Computed values

Experimentally, MnNiSb (F-43m) has an ordered moment of 3.85 μB (for Mn, XMCD sum rules) and a saturation magnetisation of 0.842 T (C1_b half-Heusler). Within DFT (r2SCAN), C1b MnNiSb is found to have a maximum on-site magnetic moment of 3.88 μ_B, a Js of 0.93 T, a magnitude of the spin polarization at the Fermi level of 56 % and an energy of the lowest non-ferromagnetic order relative to the ferromagnetic state of 162 meV per magnetic atom.

KEu2Cl7 [P21/c] was studied in hybrid DFT (HSE06) (remark: the magnetic order is undecided), where its maximum on-site magnetic moment equals 6.02 μ_B, its Js equals 0.46 T and its energy of the lowest non-ferromagnetic order relative to the ferromagnetic state equals 0.0 meV per magnetic atom.

AgVAs2S6 [P1, #1] was studied in r2SCAN+rVV10, where its maximum on-site magnetic moment equals 1.72 μ_B, its Js equals 0.11 T and its energy of the lowest non-ferromagnetic order relative to the ferromagnetic state equals 2 meV per magnetic atom.

Within DFT (r2SCAN), Gd2CoOs3Ge4 [P-4m2, #115] (remark: the magnetic order is undecided) is found to have a maximum on-site magnetic moment of 7.10 μ_B, a Js of 0.00 T, a magnitude of the spin polarization at the Fermi level of 0.00 % and an energy of the lowest non-ferromagnetic order relative to the ferromagnetic state of -2 meV per magnetic atom.

NbCoB2 [Pnma, #62] was studied in DFT (r2SCAN), where its maximum on-site magnetic moment equals 1.12 μ_B, its Js equals 0.00 T, its magnitude of the spin polarization at the Fermi level equals 0.00 % and its energy of the lowest non-ferromagnetic order relative to the ferromagnetic state equals -18 meV per magnetic atom.

Experiment gives Sr2CuTeO6 (I4/m) an ordered moment of 0.69 μB (for Cu, at 1.5 K, by neutron diffraction). Within hybrid DFT (HSE06), strontium copper tellurate [I4/mmm, #139] is found to have a maximum on-site magnetic moment of 0.78 μ_B, a Js of 0.00 T and an energy of the lowest non-ferromagnetic order relative to the ferromagnetic state of -18 meV per magnetic atom.

Cu2NiSiO5 [C2/m, #12] was studied in DFT (r2SCAN), where its maximum on-site magnetic moment equals 1.66 μ_B, its Js equals 0.00 T and its energy of the lowest non-ferromagnetic order relative to the ferromagnetic state equals -10 meV per magnetic atom.

PrMnCoSi2 [I-4m2, #119] was studied in DFT (r2SCAN) (remark: 4f moments left out), where its maximum on-site magnetic moment equals 3.19 μ_B, its Js equals 0.00 T, its magnitude of the spin polarization at the Fermi level equals 0.00 % and its energy of the lowest non-ferromagnetic order relative to the ferromagnetic state equals -20 meV per magnetic atom.

Within DFT (r2SCAN), MnNi5 [Cmmm, #65] is found to have a maximum on-site magnetic moment of 3.54 μ_B, a Js of 1.24 T, a magnitude of the spin polarization at the Fermi level of 49 % and an energy of the lowest non-ferromagnetic order relative to the ferromagnetic state of 54 meV per magnetic atom.

Within DFT (r2SCAN), fluorite-type iron disilicide is found to have a maximum on-site magnetic moment of 0.93 μ_B, a Js of 0.00 T, a magnitude of the spin polarization at the Fermi level of 0.00 % and an energy of the lowest non-ferromagnetic order relative to the ferromagnetic state of -14 meV per magnetic atom.

In experiments on Fe3Si (Fm-3m), the ordered moment is 2.3 μB (D03, for Fe, B site, approximate, neutron diffraction) and the saturation magnetisation is 1.24 T. Within DFT (r2SCAN), D03 triiron silicide is found to have a maximum on-site magnetic moment of 2.65 μ_B, a Js of 1.718 T, a magnitude of the spin polarization at the Fermi level of 40 % and an energy of the lowest non-ferromagnetic order relative to the ferromagnetic state of 80 meV per magnetic atom.

Zr2Fe3Si [P63/mmc, #194] was studied in DFT (r2SCAN), where its maximum on-site magnetic moment equals 2.23 μ_B, its Js equals 0.59 T, its magnitude of the spin polarization at the Fermi level equals 31 % and its energy of the lowest non-ferromagnetic order relative to the ferromagnetic state equals 9 meV per magnetic atom.